When neutral Ni on the Fe site (Ni_{Fe}) in FeNiB (Ima2) (24-atom supercell, referenced to the pure elements) is calculated with GGA-PBEsol, the defect formation energy is -0.10 eV.

We ran r²SCAN on a (11-20)-oriented surface of InScO3 (P3m1) (10.1 Å thin film) and found that its calculated electronic band gap is 2.21 eV.

When bulk Sn (α (gray tin)) is measured, the band gap is 0.0 eV. When a (111)-oriented surface of tin (Fm-3m) (8.4 Å thin film) is calculated with r²SCAN, the calculated electronic band gap is 0.00 eV.

We ran GGA-PBE on a (100)-oriented surface of HfSnO4 (P-421m) (7.3 Å thin film) and found that its ionization potential is 7.75 eV.

When a (110)-oriented surface of rock-salt lanthanum antimonide (Fm-3m) (9.1 Å thin film) is calculated with GGA-PBE (remark: doubtful), the density of states N(E) averaged over approximately EF ± 0.2 eV is 0.197 states/eV per atom.

We ran r²SCAN on a (010)-oriented surface of Ti3MoN2 (Imm2) (8.3 Å thin film) and found that its surface formation energy is 2.00 J m⁻².

When a two-dimensional structure of zirconium molybdate (P-3m1) (2 ML) is calculated with LDA, the E_vac − E_CBM is 5.94 eV.

We ran LAK on A15 Nb3Pb and found that its density of states N(E) averaged over approximately EF ± 0.4 eV is 1.044 states/eV per atom.

We ran r²SCAN on Sn3Si7C2 (Cm) and found that its enthalpy of formation is 0.39 eV per atom.

We ran GGA-PBE on a (0001)-oriented surface of gray antimony (Sb) (11.0 Å thin film) (remark: doubtful: it includes the strain energy of another functional's geometry) and found that its surface formation energy is 0.11 J m⁻².

When a neutral Zn-site vacancy (V_{Zn}) in MgCd2ZnO4 (P3m1) (supercell of 32 atoms) is calculated with GGA-PBEsol, the average outward displacement of the defect's nearest neighbors is 0.205 Å and the maximum host-atom displacement is 0.246 Å.

We ran GGA-PBE on niobium diselenide (P63/mmc) and found that its density of states N(E) averaged over approximately EF ± 0.2 eV is 0.849 states/eV per atom.

When a (100)-oriented surface of SrHfRu2Ge2 (Pmn21) (6.6 Å thin film) is calculated with GGA-PBE, the work function φ is 3.30 eV.

In the lab, the (0001) surface of Zn (P63/mmc) shows a surface energy of 0.575 J/m² (hcp, single crystal, (0001) face, cleavage). We ran PET-OMat-S (machine-learned potential) on a (0001)-oriented surface of hcp zinc (P63/mmc) (7.2 Å thin film) and found that its surface formation energy is 0.41 J m⁻².

We ran PW91 on a neutral Si-site vacancy (V_{Si}) (site 1 of 2) in GeSi3O8 (P2/m) (supercell of 48 atoms) (remark: doubtful: the moment doesn't fit the electron count, so bands are partly filled on this k-mesh) and found that its net spin magnetic moment per cell is 3.05 μB and its maximum spin magnetic moment on a single atom is 0.416 μB.

Experiment gives YAuSn (P63mc) a = 4.636, c = 7.373 Å (diffraction). When YAuSn (P63mc) is calculated with r²SCAN, the a-axis lattice constant is 4.670 Å and the unit-cell edge length c is 7.482 Å.

When B4PN3 (P-43m) is calculated with GGA-PBE, the a-axis lattice constant is 3.896 Å.

When a neutral N vacancy (site 2 of 3) in HfTiNbN3 (Imm2) (30-atom cell, from the pure elements) is calculated with GGA-PBEsol (remark: doubtful), the defect formation energy is 2.88 eV.

We ran GGA-PBE on a (010)-oriented surface of FeB-type hafnium monosilicide (Pnma) (7.6 Å thin film) and found that its surface formation energy is 1.83 J m⁻².

We ran r²SCAN on a (100)-oriented surface of SiGeO4 (P-421m) (4.4 Å thin film) and found that its ionization potential is 8.31 eV.

We ran PBE+D3 on a (010)-oriented surface of In2GaPAs2 (Imm2) (8.3 Å thin film) (remark: doubtful: it includes the strain energy of another functional's geometry) and found that its surface formation energy is 0.73 J m⁻².

When a Si dopant on a N site (Si_{N}) (site 6 of 6) in InAl5N6 (P3m1) (substituted fraction x = 1/24) is calculated with r²SCAN+rVV10 (remark: doubtful), the net spin magnetic moment per cell is 0.125 μB and the maximum spin magnetic moment on a single atom is 0.022 μB.

We ran GGA-PBE on Hf2SnSiO8 (P-1) (remark: doubtful: it includes the strain energy of another functional's geometry) and found that its enthalpy of formation is -2.74 eV per atom.

We ran GGA-PBEsol on KNaTeO3 (P3) (remark: doubtful: the cell and its end members may not have kept one structure) and found that its formation energy referenced to the P-3 phases of K2TeO3 and Na2TeO3 is 16.99 meV/atom.